Computed values

According to mBEEF, RuNi3Ge2 (P4mm, #99) has an electronic DOS in a window of about ±0.2 eV centered on the Fermi energy of 0.810 states/eV per atom. At the MACE-MPA-0 (machine-learned potential) level, Cs4TlBr5 (I4, #79) (remark: without LO-TO splitting) shows a highest Γ-point phonon frequency of 79 1/cm. According to r²SCAN, Mg2PdAuAl (C2/c, #15) has a volumetric mass density of 6.985 g/cm3, an average nearest-neighbor distance of 2.608 Å, a unit-cell parameter a of 8.907 Å, a b lattice parameter of 5.491 Å, a c of 8.333 Å and a conventional unit cell angle β of 117.8 deg. According to GGA-PBEsol, Mg2Y3Hf (P4/mmm, #123) has an electronic DOS in a window of about ±0.2 eV centered on the Fermi energy of 1.068 states/eV per atom, a Hill shear modulus of 27.07 GPa, a Young's modulus (Voigt–Reuss–Hill average) of 68.35 GPa, a C11 of 81.47 GPa, a C12 of 21.94 GPa and a C13 of 40.41 GPa. According to GGA-PBEsol, Ag2PS4 (I-42m, #121) has an enthalpy of formation of -0.15 eV atom⁻¹. According to MACE-MPA-0 (machine-learned potential), LaIr2Zn2 (I4/mmm) (remark: without LO-TO splitting) has a highest Γ-point phonon frequency of 219 1/cm. At the PET-OMat-S (machine-learned potential) level, Sr2Cu2InSi (P4mm, #99) shows a C44 of 18.67 GPa, an isotropic Poisson ratio (VRH) of 0.277, an aggregate compressional wave velocity VP of 3.678 km s⁻¹, a transverse elastic wave velocity in the polycrystal of 2.043 km s⁻¹ and a Debye characteristic temperature from elastic data of 233.6 K. At the LDA level, CrPb2 (P6_422, #181) (remark: doubtful) shows an electronic DOS in a window of about ±0.2 eV centered on the Fermi energy of 0.608 states/eV per atom. According to GGA-PBEsol, Bi2S2Se (Pnnm) has an enthalpy of formation of -0.32 eV atom⁻¹. According to Stillinger-Weber (force field), ordered CdS0.8Te0.2 (R3m, #160) has a lowest optical-branch frequency at the BZ center (negative for an imaginary mode) of 43.06 1/cm. According to r²SCAN, RbAu2PS4 (I222, #23) (keeping the RbAu2PSe4 lattice) has a lowest optical-branch frequency at the BZ center (negative for an imaginary mode) of 20.42 1/cm. According to PET-OMat-S (machine-learned potential), ordered PbGe0.5Sn0.5 (P3m1, #156) (-2.4% biaxial strain parallel to (0001)) has a cell volume per atom of 35.6 A^3/atom. At the LDA level, MoCuAl2 (P4/mmm, #123) shows a cell volume per atom of 13.5 A^3/atom. According to r²SCAN, Ca3PBr3 (Pm-3m, #221) (-0.5% strain applied along the [001] axis) has a strain energy per atom of 0.207 meV/atom and a tension-positive uniaxial stress of -0.465 GPa. At the HSE level, La2AlPtGe2 (Pc) shows an electronic DOS in a window of about ±0.4 eV centered on the Fermi energy of 0.456 states/eV per atom and an E_mix (ref. LaAlGe and LaPtGe, both I41md) of 16.95 meV/atom. According to DD-RSH-CAM, ScGa2N3 (Imm2, #44) has a theoretical energy band gap of 3.94 eV. According to MACE-MPA-0 (machine-learned potential), Sc3Ir2Ag (Cmmm, #65) has a lowest optical-branch frequency at the BZ center (negative for an imaginary mode) of 53.27 1/cm. At the r²SCAN level, SrMg2PtCd (I4mm, #107) shows a ρ0 × λ (∥ c) of 14.88 10⁻¹⁶ Ω m². According to r²SCAN, YCuSnSe2S (Cc, #9) has an average electronic part of the relative permittivity of 8.831 and a direction-averaged n(0) of 2.972. At the evGW@r²SCAN level, ZrPt2Se5Te (Cm, #8) shows a theoretical lowest direct band-gap energy E_dir of 1.263 eV. At the r²SCAN+D3(BJ)-ATM level, ordered Na1.75Li0.25S (Pm, #6) shows an enthalpy of formation of -1.33 eV atom⁻¹. Measurements on Ta2C (P-3m1) find a volume of 13.77 Å³/atom (293 K, diffraction). At the GGA-PBEsol level, Ta2C (Fd-3m, #227) shows a cell volume per atom of 13.6 A^3/atom. At the PET-OMat-S+D3(BJ) (machine-learned potential) level, CH3Cl (Cmc21) (at 6 GPa) (remark: without LO-TO splitting) shows a highest Γ-point phonon frequency of 3142 1/cm. At the PET-OMAD-S (machine-learned potential) level, Sr2Al2Si2P3N3 (P1, #1) shows a transverse elastic wave velocity in the polycrystal of 3.993 km s⁻¹ and a Debye characteristic temperature from elastic data of 517.7 K.